1. copper aluminum diselenide in R3m: hybrid DFT (HSE06) (remark: doubtful) theoretical direct band gap 0.223 eV [observed: CuAlSe2 (chalcopyrite, I-42d): band gap = 2.67 eV (298 K)]
2. Ce1 Ge3 Ir1 in I4mm, (100) slab, 8.7 Å film: DFT (PBEsol) electronic density of states near the Fermi level (within about 0.2 eV) 1.817 states/eV per atom, electron spin polarization in an energy window around EF 70.75 %, largest single-site spin moment (m_max) 0.665 μB
3. Al1 Au1 Ti1 in I4mm: rVV10+SOC electronic density of states near the Fermi level (within about 0.2 eV) 0.551 states/eV per atom, mean carrier speed at the Fermi energy 3.884 10⁵ m/s
4. Ga1 Ge2 Na5 in P2₁/m, (001) slab, 8.1 Å film: hybrid DFT (HSE06) theoretical direct band gap 0.588 eV
5. Al7 Ca1 Ni5 in Imm2, neutral V_{Al} (next to 8 Al, 1 Ca and 5 Ni), 26-atom cell: DFT (r2SCAN) average displacement of first-nearest-neighbor atoms away from the defect site -0.007 Å, displacement d_max of the most displaced host atom 0.193 Å
6. CaMg4Ir in Pmma: hybrid DFT (HSE06) electronic density of states near the Fermi level (within about 0.4 eV) 0.416 states/eV per atom
7. Cu1 Sb1 Se1 in Pnma, neutral V_{Sb}, 24-atom cell, from the pure elements: r2SCAN+SOC (remark: doubtful: it includes the strain energy of another functional's geometry) formation enthalpy 1.2 eV
8. trigonal Na₃InCl₆ in P-31c, S_{Cl}, 1 in 24: DFT (r2SCAN) ΔE_sub 2.9 eV
9. Al4 Mg5 Zn4 in P-1, neutral Zn_{Mg} (4-fold site), 26-atom cell: DFT (r2SCAN) average displacement of first-nearest-neighbor atoms away from the defect site -0.134 Å, displacement d_max of the most displaced host atom 0.139 Å
10. NaFeGe₂O₆ pyroxene: PBEsol+U (remark: not the ground state) largest single-site spin moment (m_max) 4.318 μB [observed: ordered moment = 4.09 μB (single crystal, for Fe, single-crystal neutron diffraction)]
11. Al1 Co2 Cu1 Pt4 in Cm, (010) slab, 5.4 Å film: DFT (PBEsol) electronic density of states near the Fermi level (within about 0.2 eV) 1.112 states/eV per atom, electron spin polarization in an energy window around EF -53.11 %, largest single-site spin moment (m_max) 1.960 μB
12. BaAu6Si8 in R-3, Ge substituting for Si (6-fold site), 1 in 16: optB88-vdW (remark: doubtful: it includes the strain energy of another functional's geometry) ΔE_sub 0.1 eV
13. In1 Pt2 Sc2 in P4/mbm, neutral V_{Pt}, 30-atom cell: HISS electronic density of states near the Fermi level (within about 0.4 eV) 0.458 states/eV per atom
14. Mg1 Pd6 Zn5 in Cmmm: BEEF-vdW electronic density of states near the Fermi level (within about 0.4 eV) 0.267 states/eV per atom
15. V6Pd3NiAg2 in C2/m: DFT (PBEsol) formation energy per atom 0.0 eV/atom
16. Mo1 N1 Nb1 in P3m1: DFT (PBEsol) formation energy per atom -0.6 eV/atom
17. Ni1 Ti2, slab model of the (101) surface, about 14 Å thick ({310} on the underlying cubic axes), with Nb for the outermost Ti: DFT (PBEsol) electronic density of states near the Fermi level (within about 0.2 eV) 0.923 states/eV per atom
18. Al2 As2 Ga1 P1 in Imm2, (010) slab, 11.9 Å film: DFT (PBEsol) conduction band minimum below the vacuum level 4.3 eV
19. galena (PbS) in Fm-3m, As substituting for Pb, 1 in 16: r2SCAN-L (remark: doubtful: it includes the strain energy of another functional's geometry) ΔE_sub 2.2 eV
20. MnFe3 in P63/mmc: DFT (PBEsol) (remark: doubtful) speed of sound (shear waves, polycrystal) 4.484 km/s, Debye temperature (elastic) 683.7 K
21. Y3Ag3Si2Ge in P31m, Sb substituting for Si, 1 in 6: DFT (LDA) electronic density of states near the Fermi level (within about 0.4 eV) 0.248 states/eV per atom
22. Ag4 Ge2 Sr1 in Cmmm: hybrid DFT (HSE06) (remark: doubtful: it includes the strain energy of another functional's geometry) formation energy per atom -0.2 eV/atom
23. TiV7 in R-3m: DFT (PBEsol) electronic density of states near the Fermi level (within about 0.4 eV) 1.670 states/eV per atom
24. AlB2-type niobium diboride: vdW-DF-cx electronic density of states near the Fermi level (within about 0.4 eV) 0.350 states/eV per atom